Calculated properties

r2SCAN meta-GGA run on Ru7B3 [P6_3mc], biaxial ε∥ = -2%, (10-10) plane finished: cell length c = 4.616 Å, calculated density = 11.02 g cm⁻³, average nearest-neighbor distance = 2.118 Å, shortest center-to-vertex distance in the Ru coordination polyhedron = 2.102 Å, largest Ru–ligand distance in the first coordination shell = 2.216 Å, strain perpendicular to the (10-10) plane = 2.058 % [measured: unstrained Ru7B3 (P63mc): density 10.789 g/cm³ (X-ray); unstrained Ru7B3 (hexagonal Ru7B3, P63mc): a = 7.463, c = 4.714 Å (ceramic, 300 K, powder XRD)]
DFT (PBEsol) run on NbZrN2 [P-6m2] finished: D(E) averaged from about 0.2 eV below to about 0.2 eV above EF = 0.377 states/eV per atom